Simulation summary

Compound & Space group & System & Method & Calculated E$_{gap}$ [eV] & experiment \\
\hline
tetragonal Sc$_2$TiAs$_3$ & I4/mmm & - & PBEsol+DMFT & 0.00 & - \\
trigonal Pb$_2$In$_2$S$_3$Po$_2$ & P$\bar{3}$m1 & +2.4% equibiaxial strain in (0001), other strain components zero & HSE06 & 0.48 & - \\
tetragonal Zr$_2$MnRh & P4/mmm & ordered, space group P4/mmm, 33% unlike pairs & r2SCAN & 0.00 & - \\
Hf2NbSe2Te4 & P3m1 & +3% biaxial strain in the (0001) plane & rev-vdW-DF2 & 0.00 & - \\
orthorhombic ordered GeS$_{0.5}$Se$_{0.5}$ & Pmc2$_1$ & - & r2SCAN+rVV10 & 1.22 & GeS0.5Se0.5 (alloy, Pnma): band gap 1.38 eV (polarised absorption and photoreflectance) \\
C6H12O6Re2S2 & P-1 & - & DD-PBE0 & 4.54 & - \\
Fe2AgGa3 & P4/mmm & on the lattice of Fe2AgAl3 & PBEsol+SOC & 0.00 & - \\
rhombohedral In$_6$GaAs$_6$Sb & R3m & +3.6% equibiaxial strain in (0001) & r2SCAN & 0.00 & - \\
monoclinic Ba$_2$HfSe$_4$ & P2$_1$/m & - & HSE06 & 3.00 & - \\
LiFeI4 & P2/m & - & HSEsol & 0.82 & - \\
Al2SnO5 & Pnnm & - & HSE06 & 4.43 & - \\
triclinic C$_{12}$H$_{12}$Br$_4$CuN$_2$ & P$\bar{1}$ & +0.8% equibiaxial strain in (100) & PBEsol+DMFT & 0.00 & - \\
trigonal Ru$_5$Pt$_2$Si$_2$Ge$_2$ & P3m1 & - & HSEsol & 0.00 & - \\
tetragonal AgLi$_8$ & I4/mmm & - & LDA & 0.00 & - \\
Sn2SiSe3S & Cc & - & LDA & 1.27 & - \\
cubic phosphorus & Pa$\bar{3}$ & under 3 GPa & r2SCAN+D3(BJ) & 0.00 & P (black phosphorus (orthorhombic), Cmce) at ambient pressure: band gap 0.33 eV (4.4 K, scanning tunneling spectroscopy) \\
monoclinic Cd$_2$Pb$_4$I$_{11}$Br & Pm & - & rVV10 & 1.69 & - \\
double perovskite Sr$_2$CrSbO$_6$ & C2/m & collinear up-up-down state & HSE06 & 3.34 & - \\
WFeIr2 & P4/mmm & - & HSE06 & 0.00 & - \\
rhombohedral BaSrSn$_2$F$_{12}$ & R$\bar{3}$m & - & TASK & 7.53 & - \\
tetragonal MgZrIrCo & P4$_2$/mmc & - & r2SCAN & 0.00 & - \\
monoclinic ZrPt$_2$Se$_5$Te & Cm & - & HSE06 & 0.92 & - \\
rhombohedral In$_2$ScBN$_4$ & R3m & same cell size and shape as In$_2$AlBN$_4$ & AM05 & 1.25 & - \\
monoclinic C$_6$H$_6$INO & P2$_1$ & - & LDA & 3.04 & - \\
monoclinic AlGaTa$_2$O$_8$ & Cm & - & HSE06 & 5.68 & - \\
L10 FeNi & - & under 4 GPa & r2SCAN & 0.00 & - \\
rhombohedral cesium samarium oxide CsSmO2 & R-3m & on the lattice of RbSmO2 & PBEsol & 0.00 & - \\
monoclinic Hf$_4$ZrTi$_3$O$_4$ & Cm & +1.6% equibiaxial strain in (010), other strain components zero & PBEsol+DMFT & 0.00 & - \\
monoclinic ordered Sn$_{0.5}$Ge$_{0.5}$ & C2/m & -1.2% equibiaxial strain in (010) & PBEsol & 0.00 & - \\
monoclinic La$_2$Co$_2$CSi$_2$ & C2/m & - & PBEsol & 0.00 & - \\
InB3N4 & Amm2 & - & DD-RSH-CAM & 2.07 & - \\
tetragonal cadmium titanate & I4/mcm & - & HSE06 & 3.23 & CdTiO3 (phase not stated): band gap 2.8 eV \\